When cubic calcium hexaboride (#221) is calculated with PBEsol with spin-orbit coupling, the band gap by PBEsol with spin-orbit coupling is 0.00 eV.
When monoclinic SnSbSeSF (#12) is calculated with HSE06+D3, the net magnetic moment is 0.00 μB per atom.
When the (102) surface of Cs2HgZn2SiTe6 (C2/c) is calculated with r2SCAN+rVV10 (remark: perhaps lowered by a distortion), the surface energy is 0.32 J/m².
When orthorhombic Ga$_3$AsS$_3$ (#31) is calculated with r2SCAN+rVV10, the density is 4.08 g/cm³, the energy above competing phases is 22 meV/atom and the cohesive energy is 3.74 eV/atom.
When rhombohedral SiAsTe$_3$ (#160) is calculated with r²SCAN, the net magnetic moment is 0.00 μB per atom.
When orthorhombic Zr$_2$VCo$_2$ (#71) is calculated with revTPSS, the density is 7.52 g/cm³ and the states at Fermi level is 0.90 per eV per atom.
When tetragonal ScHfAu$_4$ (#123) (gap: HSE06, wavelength: 273, period: 110, width: 33, height: 165) is calculated with r2SCAN, with independent particles, the film's refractive index n at 273 nm is 2.74 and the film's extinction coefficient k at 273 nm is 2.13.
When triclinic SbSeS$_5$ (#1) is calculated with HSE, the calculated band gap is 2.38 eV.
When rhombohedral dititanium carbide (#166) is calculated with r²SCAN, the formation energy is -0.73 eV per atom.
When the (110) orthorhombic Be$_2$As$_2$O$_7$ surface (#31) is calculated with r²SCAN, the surface energy is 0.53 J/m².
We ran r²SCAN on orthorhombic CdGaAsS (#31) and found that its net magnetic moment is 0.00 μB per atom.
When tetragonal pentaniobium trisilicide (#140) is calculated with r²SCAN, the volume is 16.1 Å³ per atom. Measurements on it find a volume of 15.91 Å³/atom (diffraction).
We ran Meep, on r2SCAN with the gap of HSE06 on rhombohedral PtSeS (#160) and found that its wire-grid extinction ratio at 365 nm is 39.3 dB and its wire-grid transmittance at 365 nm is 63 %.
We ran PBEsol, with HSE06's band energies on Cd2GeSiP4 (I-4) (carriers: holes) and found that its acoustic phonons' share of the holes' resistance, to the nearest 5% is 10 % and its holes' density-of-states mass on HSE06's bands is 0.44 mₑ.
We ran Boltzmann equation in the hybrid HSE06 on Tl2VO3 (Pnma) and found that its share of the lattice thermal conductivity that is tunnelling between modes at 300 K by the Boltzmann equation in HSE06 is 31.88 % and its mean width of the phonons, as a share of their frequency, at 300 K by the Boltzmann equation in HSE06 is 6.60 %.
We ran r²SCAN on CaTiO3 (Pca21) and found that its formation energy is -3.45 eV per atom. In the lab, CaTiO3 (Pnma) shows a formation enthalpy of -1660.6 kJ/mol (298 K).
We ran r2SCAN+rVV10 on Hg3Sn (Pm-3m) and found that its volume is 24.2 Å³ per atom.
When BaAg2O2 (I41/amd) is calculated with r²SCAN, the density is 6.89 g/cm³, the energy above competing phases is 16 meV/atom and the cohesive energy is 3.96 eV/atom.
We ran r2SCAN, from the Fermi surface on L12 TiZn$_3$ and found that its mean plasma frequency is 3.81 eV.
When cubic ZnV$_4$Se$_8$ (#216) is calculated with r²SCAN, the volume is 20.8 Å³ per atom.
We ran HSE06 with independent particles on scheelite-type yttrium chromate(V) (wavelength: 193) and found that its absorption coefficient at 193 nm on HSE06's bands is 58.92 per μm and its electronic permittivity by independent particles on HSE06's bands is 4.77.
When orthorhombic IrTe$_3$ (#58) is calculated with r2SCAN+rVV10, the shear modulus is 44 GPa and the Young's modulus is 111 GPa.
When monoclinic Cs$_3$KRe$_2$N$_6$ (#8) is calculated with r²SCAN, the electronic permittivity by r2SCAN is 4.24.
We ran r2SCANh on rhombohedral NaLaFe$_6$Pt$_2$Sb$_{24}$ (#148) and found that its net magnetic moment is 0.00 μB per atom.